Computed values

When Cu2La (No. 191) is calculated with PBE0, the cell parameter a is 4.364 Å and the unit-cell edge length c is 3.854 Å. When Cu2La (P6/mmm) is measured, a = 4.346, c = 3.807 Å (AlB2 type, X-ray powder diffraction).

We ran r2SCAN+D4 on O4SeSr (No. 14) and found that its cell parameter a is 6.846 Å, its b is 7.324 Å, its unit-cell edge length c is 8.637 Å and its unit cell parameter beta is 127.13 degrees. Experimentally, O4SeSr (P21/c) has b = 7.34 Å (single crystal, single-crystal X-ray diffraction, on the paper's own axes).

We ran PBE0 on fergusonite NbO4Sm and found that its cell parameter a is 7.182 Å, its b is 11.196 Å, its unit-cell edge length c is 5.135 Å and its unit cell parameter beta is 131.51 degrees. Experiment gives it b = 11.18 Å (powder XRD, on the paper's own axes).

When CaC2-type C2Lu is calculated with rVV10, the cell parameter a is 3.598 Å and the unit-cell edge length c is 6.072 Å. Experimentally, C2Lu (I4/mmm) has a = 3.563, c = 5.964 Å (CaC2 type, 297 K, neutron diffraction).

When Ca3Fe2Si3O12 (Ia-3d) is calculated with PBE+D3, the cell parameter a is 12.102 Å. Experimentally, it has a = 12.068 Å (350 K, diffraction).

When Bi2O2Se (I4/mmm) is calculated with RPBE, the cell parameter a is 3.960 Å and the unit-cell edge length c is 12.571 Å. In experiments on Bi2O2Se (I4/mmm), a = 3.88, c = 12.16 Å (tetragonal layered).

We ran GGA-PBE on AsSe3Tl3 (No. 160) and found that its cell parameter a is 10.237 Å and its unit-cell edge length c is 7.279 Å. Experiment gives it a = 9.8, c = 7.08 Å.

We ran GGA-PBE on ThCr2Si2-type BaPd2As2 (I4/mmm) and found that its cell parameter a is 4.527 Å and its unit-cell edge length c is 10.592 Å. Experimentally, it has a = 4.486, c = 10.315 Å (high-temperature form, ThCr2Si2 type).